Computed values

AlW$_2$Mo$_3$ (Pm)
functional: EAM (force field)
transverse elastic wave velocity in the polycrystal: 2.889 km s⁻¹
Debye temperature from elastic wave velocities: 379.8 K

Cd2Zn4Se3Te3 (P3m1)
functional: DFT (r2SCAN)
formation energy from the elements: -0.66 eV/atom

SnSeS (P1), atomically thin sheet, thickness 1 layer
functional: PBE+D3(BJ)
energy of cleavage: 0.34 J m⁻²

ordered Cd$_{0.5}$Zn$_{0.5}$S (R3m), (11$\bar{2}$0) facet, 7.9 Å thick film
functional: PW91
conduction band minimum below the vacuum level: 3.88 eV

Mo2S3Se (P3m1), neutral S-on-Mo antisite (next to 6 S), 24-atom cell, from the pure elements
functional: DFT-LDA
remark: doubtful: it includes the strain energy of another functional's geometry
energy of formation: 6.13 eV

CoNiSi$_4$ (R$\bar{3}$m), neutral Co$_\text{Si}$ center (10-fold site), 24-site supercell, all Δμ = 0 relative to the elemental phases
functional: DFT-LDA
remark: doubtful: it includes the strain energy of another functional's geometry
energy of formation: 1.34 eV

TeO$_2$, film, in (001) orientation,, approx. thickness 9 Å, Se instead of the outermost Te
functional: PW91
conduction band minimum below the vacuum level: 3.79 eV

Li$_2$PdH$_4$ (I4/mmm)
functional: DFT (PBEsol)
remark: doubtful
m$_h$* (harmonic average over directions): 1.119 m₀

ordered K$_{0.5}$Na$_{0.5}$Ta$_{0.5}$Nb$_{0.5}$O$_3$ (Pmm2)
functional: vdW-DF2
remark: doubtful: it includes the strain energy of another functional's geometry
formation energy from the elements: -2.95 eV/atom

anatase TiO$_2$, (1 1 0) facet, 6.7 Å thick film
functional: hybrid DFT (HSE06)
E$_{vac}$ − E$_{VBM}$: 7.52 eV
measured: TiO2 (anatase, I41/amd): ionisation energy = 7.3 eV (valence band maximum relative to vacuum)

Co2PtAl (I4/mmm)
functional: DFT (PBEsol)
N(E) within ~0.2 eV of E$_F$: 1.087 states/eV per atom
mean Fermi velocity ⟨v$_F$⟩: 2.466 10⁵ m/s
spin polarisation near the Fermi level: -58.01 %
largest atomic spin magnetic moment: 1.293 μB

ordered InP$_{0.5}$As$_{0.5}$ (I$\bar{4}$2d)
functional: HSE06@PBE
theoretical minimum direct band gap: 0.798 eV

β-InGaO$_3$, (1 0 0) facet, 12.7 Å thick film
functional: PBEsol+D3
remark: doubtful: it includes the strain energy of another functional's geometry
surface formation energy: 0.78 J m⁻²

PtAu (P$\bar{6}$m2)
functional: DFT (PBEsol)
N(E) within ~0.4 eV of E$_F$: 0.589 states/eV per atom

Ti$_2$FeCo (P4/mmm)
functional: DFT (PBE)
theoretical density: 6.672 g cm⁻³
average nearest-neighbor distance: 2.572 angstrom
average distance d$_{avg}$ from Fe to the 8 nearest atoms: 2.572 angstrom
average distance d$_{avg}$ from Co to the 8 nearest atoms: 2.572 angstrom

Hf$_2$Ti$_2$NbN$_5$ (Imm2), neutral Va$_\text{Hf}$ center (site 1 of 2), 50-atom simulation cell
functional: DFT (r2SCAN)
N(E) within ~0.4 eV of E$_F$: 0.373 states/eV per atom

Sc$_3$In$_2$GaN$_6$ (R3)
functional: r2SCAN+D3(BJ)
volume: 14.0 Å3/atom

ordered W$_{0.5}$Mo$_{0.5}$S$_{0.5}$Se$_{1.5}$ (P3m1)
functional: rev-vdW-DF2
theoretical largest E$_g$ near the Fermi energy: 0.816 eV
theoretical E$_{LUMO}$ − E$_{HOMO}$: 0.816 eV

FeB-type ZrSi, (0 0 1) facet, 10.6 Å thick film
functional: DFT (PBE)
N(E) within ~0.2 eV of E$_F$: 0.688 states/eV per atom

M'-YTaO$_4$ (P2/c)
functional: DFT (PBEsol)
average distance d$_{avg}$ from Y to the 7 nearest atoms: 2.334 angstrom

ordered Hf$_{0.8}$Zr$_{0.2}$S$_2$ (C2/m), atomically thin sheet, thickness 1 layer
functional: PBE+D3(BJ)
E$_{vac}$ − E$_{VBM}$: 6.34 eV

2H-SiC (P63mc), (10-10) surface, 10.6 Å film, hydrogen-capped
functional: DFT (PBEsol)
conduction band minimum below the vacuum level: 2.33 eV

In6Sn (C2/m), (100) surface, 11.2 Å film
functional: revPBE
N(E) within ~0.2 eV of E$_F$: 0.573 states/eV per atom

BiTeCl (P63mc)
functional: HSE06@PBE
theoretical minimum direct band gap: 1.771 eV
measured: band gap = 0.7 eV (polar hexagonal layered, optical spectroscopy)